DFT results

According to HSE06, KPS₃ (R3c) has a theoretical minimum direct band gap of 2.35 eV.

At the derived from perturbation theory for the dielectric response (r2SCAN) level, TlI3 (C2/m) shows an in-plane optical anisotropy Δn of 2.260.

According to r2SCAN, Sc2HfZrN4 (P4/mmm) has a ΔH_f of -2.11 eV atom⁻¹.

According to HSE06, FTl-I (P4/nmm) has a theoretical band gap of 3.77 eV.

At the isotropic Eliashberg theory in PBEsol level, strontium ruthenium silicide (SrRu₂Si₂) (I4/mmm) shows an isotropic Eliashberg T_c of 0.0 K.

At the r2SCAN level, SrGe2 (P-3m1) shows a mean atomic volume of 25.4 Å³ per atom. Experimentally, it has a volume of 25.11 Å³/atom (diffraction).

According to r2SCAN, MgTiB4 (P6/mmm) has an E_hull (compound itself excluded from the hull) of 24 meV atom⁻¹ and a N(E_F) of 0.13 per eV per atom.

According to PBEsol, harmonic, scandium iridium boride (ScIr₃B) (Pm3̄m) (element: Ir) has a softest optical mode frequency at q = 0 in GGA-PBEsol (negative if unstable) of 101 cm⁻¹, a highest zone-centre vibrational frequency in PBEsol neglecting LO–TO splitting of 647 cm⁻¹, a minimum phonon wavenumber over wave vectors that double the unit cell (DFT-PBEsol, negative when imaginary) of 78 cm⁻¹, a largest imaginary phonon frequency from PBEsol (shown as negative, 0 if none) of 0 cm⁻¹, an ω_max (PBEsol phonons) of 789 cm⁻¹ and a centroid of the PBEsol phonon density of states of 254 cm⁻¹.